| formula | space group | case | theory | remark | result | observed |
|---|---|---|---|---|---|---|
| Ca₆S₂OCl₆ | P3̄1m, No. 162 | - | HISS | - | calculated E_gap 5.7 eV | - |
| Pd₃RuGe₄ | Pm, No. 6 | - | DFT-PBEsol | - | volume per atom 15 Å3/atom | - |
| Ga₄InRhY | P4/mmm, No. 123 | tin atom occupying a gallium lattice site (SnGa), substitution level 1/16 | DFT-r2SCAN | - | lattice parameter a 4.417 angstrom; lattice parameter c 6.876 angstrom; ⟨d⟩ from the doped site to its 3 NNs 2.677 angstrom; volume change per atom 1.544 % | - |
| ordered Mg₁.₇₅Cd₀.₂₅Si | P4̄3m, No. 215 | - | MS-PBEl | - | volume per atom 22 Å3/atom | - |
| CdPb₃S₄ | Pm3̄m, No. 221 | - | BLYP | - | volume per atom 28 Å3/atom | - |
| AlGa₅As₃Sb₃ | Pm, No. 6 | iron atom occupying a gallium lattice site (FeGa) (site 3 of 5), substitution level 1/10 | r²SCAN0 | - | calculated electronic gap between occupied and empty levels 0.000 eV | - |
| Ga5Sb2AsSe3 | Pmm2 | - | DFT-PBEsol | - | Voigt–Reuss–Hill shear modulus 20.44 GPa; isotropic Young's modulus in the Voigt–Reuss–Hill (VRH) scheme 51.63 GPa; Γ-point frequency of the computational cell's topmost phonon branch 276.1 cm⁻¹; Ga₅As₃Se₃–Ga₅Sb₃Se₃ mixing energy (Pmm2 endmembers as reference) 10.24 meV atom⁻¹; Poisson's ratio from the Hill-averaged bulk and shear moduli 0.263; polycrystalline longitudinal sound velocity 3.514 km s⁻¹ | - |
| lead tetragermanate (PbGe₄O₉) | P6̄c2, No. 188 | - | DFT-r2SCAN | - | volume per atom 14 Å3/atom | PbGe4O9 (C2): volume = 12.59 Å³/atom (diffraction) |
| GaTi₂N MAX phase | - | lead atom occupying a titanium lattice site (PbTi), doped with 6.25% lead | optB88-vdW | - | density of electronic states g(E) within roughly 0.4 eV on either side of the Fermi level 0.463 states/eV per atom | - |
| Ir2CoAl4 | R-3m | (0001) surface, 13.3 Å film | DFT-PBEsol | - | density of electronic states g(E) within roughly 0.2 eV on either side of the Fermi level 0.513 states/eV per atom | - |
| Nb₂Ti₂SrO₆ | Cmmm, No. 65 | chlorine atom occupying an oxygen lattice site (ClO) (3-fold site), substitution level 1/18 | BLYP | doubtful: it includes the strain energy of another functional's geometry | ΔE_sub 3.2 eV | - |
| Pd₃FeTi₄ | P4/mmm, No. 123 | (110) face, 6.0 Å slab | DFT-r2SCAN | - | WF 4.1 eV | - |
| TlCrC2O6 | R-3 | neutral C vacancy, 30-atom cell | r²SCAN+rVV10 | - | total magnetization of the cell 5 μ_B; maximum site-projected spin moment 1.504 μ_B | - |
| La2ZnIn | P4/mmm | (110) surface, 5.3 Å film | rev-vdW-DF2 | doubtful: it includes the strain energy of another functional's geometry | surface energy per unit area 0.9 J/m2 | - |
| NbHf₃C₄ | Cmmm, No. 65 | neutral vacant carbon site (VC) (next to 5 Hf and 1 Nb), pure-element reservoirs, 32-atom supercell | DFT-PBEsol | - | formation enthalpy 1.2 eV | - |
| MnAc₂O₂Se₂ | P1̄, No. 2 | - | DFT-HSE06 | - | lattice parameter a 4.097 angstrom; cell parameter along the b axis 6.254 angstrom; lattice parameter c 6.962 angstrom | - |
| BaRh2Sn | P63/mmc | (10-10) surface, 11.8 Å film | DFT-r2SCAN | - | mean nearest-neighbor separation 2.741 angstrom; separation of the film's two opposite outermost atomic planes 10.38 angstrom; closest atom–atom distance 2.586 angstrom | - |
| MgYNiCu | F-43m | neutral Mg-on-Cu antisite, 32-atom cell, from the pure elements | PET-OMat-S (machine-learned potential) | - | formation enthalpy 0.6 eV | - |
| ZrTiSe4 | P2/m | As substituting for Se (next to 1 Ti and 2 Zr), 1 in 16 | r²SCAN+D3(BJ) | - | lattice parameter a 6.001 angstrom; cell parameter along the b axis 3.666 angstrom; lattice parameter c 6.358 angstrom; ⟨d⟩ from the doped site to its 3 NNs 2.603 angstrom; volume change per atom -1.545 % | - |
| ordered Sc₂S₂.₅Se₀.₅ | C2/m, No. 12 | - | DFT-PBEsol | - | lowest q = 0 optical phonon frequency ν_opt (minus sign if imaginary) 84.92 cm⁻¹ | - |
| ordered Cd₀.₂₅Zn₀.₇₅S | R3m, No. 160 | (112̄0) face, 5.8 Å slab | DFT-HSE06 | - | VBM depth below vacuum 6.7 eV | - |
| Ga₂AuMgBa | Imm2, No. 44 | (100) face, 8.9 Å slab | DFT (LDA) | - | calculated E_gap 0.0 eV | - |
| Cu₂SrO₂ | I4₁/amd, No. 141 | indium atom occupying a strontium lattice site (InSr), substitution level 1/6 | DFT-HSE06 | - | calculated widest band gap in the vicinity of the Fermi level 2.580 eV; calculated electronic gap between occupied and empty levels 0.000 eV | Cu2SrO2 (I41/amd): band gap = 3.2 eV (p-type) |
| Ta2ReS5Se | Cm | - | r²SCAN+D3(BJ) | - | volume per atom 19 Å3/atom | - |